Simulation summary

Calculations on rutile-type WO2 with PBE (remark: doubtful: it includes the strain energy of another functional's geometry) yield a formation energy per atom of -1.87 eV atom⁻¹. In experiments on WO2 (P21/c), the formation enthalpy is -589.6 kJ/mol (298 K, Kubaschewski thermochemical tables).
Calculations on rhombohedral ordered PbS0.5Se0.5 (No. 166) with PBE yield a shear modulus (VRH average) of 28.62 GPa, an E_VRH of 72.06 GPa, a c11 of 85.90 GPa, a c12 of 26.40 GPa and a c13 of 37.40 GPa.
With r2SCAN, we obtain for a 2D slab of CrSe2 (+2% in-plane uniaxial strain perpendicular to the shortest lattice vector) an electronic density of states near the Fermi level (within about 0.2 eV) of 0.600 states/eV per atom, a spin polarization near the Fermi level of 72.99 %, a largest local spin magnetic moment μ_spin of 2.654 Bohr magnetons, a total energy per atom referenced to zero strain of 2.357 meV atom⁻¹ and a uniaxial membrane stress (negative in compression) of 0.991 N/m.
With rev-vdW-DF2, we obtain for a 2D slab of WAsBr (under an in-plane biaxial strain of +1%) (remark: doubtful) an ionization potential (IP) of 5.81 eV.